Simulation summary

## α-Si3N4
HSE06@PBE results
calculated widest DOS gap near the Fermi level EF: 6.089 eV
calculated gap between the highest occupied and lowest unoccupied levels: 6.089 eV
lab value: optical gap = 5.6 eV (powder, diffuse reflectance edge)

## monoclinic MgCd4STe4 (No. 8), neutral point defect V_Te (site 2 of 4), supercell size: 30 atoms
PBE results
calculated widest DOS gap near the Fermi level EF: 1.293 eV
calculated gap between the highest occupied and lowest unoccupied levels: 1.293 eV

## monoclinic ZrCl4 (No. 13)
PBE+D3(BJ) results
calculated widest DOS gap near the Fermi level EF: 3.591 eV
calculated gap between the highest occupied and lowest unoccupied levels: 3.591 eV

## NaCl-type LiH, point defect Mg_Li, 1 out of 27
r2SCAN+rVV10 results
calculated widest DOS gap near the Fermi level EF: 3.581 eV
calculated gap between the highest occupied and lowest unoccupied levels: 0.000 eV

## trigonal Ga4TeSe2S (No. 156), point defect I_Te, 1 out of 4
rVV10 results
calculated widest DOS gap near the Fermi level EF: 0.468 eV
calculated gap between the highest occupied and lowest unoccupied levels: 0.000 eV

## monoclinic InGaAl2N4 (No. 8), point defect S_N (site 1 of 8), 1 out of 16
PBE results
calculated widest DOS gap near the Fermi level EF: 1.504 eV
calculated gap between the highest occupied and lowest unoccupied levels: 0.000 eV

## trigonal HfZrS2Se2 (No. 156)
PBE+D3(BJ) results
calculated widest DOS gap near the Fermi level EF: 0.444 eV
calculated gap between the highest occupied and lowest unoccupied levels: 0.444 eV

## rhombohedral MgZnSiGeO6 (No. 146), point defect Sb_Mg, 1 out of 4
r²SCAN results
calculated widest DOS gap near the Fermi level EF: 2.878 eV
calculated gap between the highest occupied and lowest unoccupied levels: 0.000 eV